Simulation summary

With MACE-MPA-0+D3(BJ) (machine-learned potential), we obtain for hafnium(IV) silicate (No. 65) a mean atomic volume of 10.0 A^3/atom. In experiments on HfSiO4 (I41/amd), the volume is 10.73 Å³/atom (diffraction).

Calculations on GeSiSb2O (No. 9) (uniaxial [001] strain of -1%) with PET-OMat-S (machine-learned potential) yield a mean atomic volume of 25.4 A^3/atom.

With DFT-PBEsol, we obtain for NiCuAl2 (No. 156) a mean atomic volume of 13.1 A^3/atom.

With PBE+D3(BJ), we obtain for CdI2-type titanium(IV) telluride (ε_biax = +1% in the (0001) plane) a mean atomic volume of 25.5 A^3/atom. When unstrained TiTe2 (P-3m1) is measured, the volume is 26.76 Å³/atom (diffraction).

With SevenNet-l3i5 (machine-learned potential), we obtain for Ba3ZrTi2O9 (No. 99) a mean atomic volume of 14.0 A^3/atom.

With DFT-PBEsol, we obtain for marcasite-type ruthenium diarsenide a mean atomic volume of 16.6 A^3/atom. When it is measured, the volume is 16.61 Å³/atom (diffraction).

With DFT-PBEsol, we obtain for NiCu (No. 187) (remark: doubtful) a mean atomic volume of 10.8 A^3/atom.

With DFT-PBEsol, we obtain for SnGe2SiO8 (P3) a mean atomic volume of 17.8 A^3/atom.